1. CaP2Zn2 [P-3m1], -3% uniaxial strain along [0001]: RPBE+D3 average volume per atom 18.9 Å^3/atom [measured: unstrained CaP2Zn2 (P-3m1): volume 19.31 Å³/atom (diffraction)]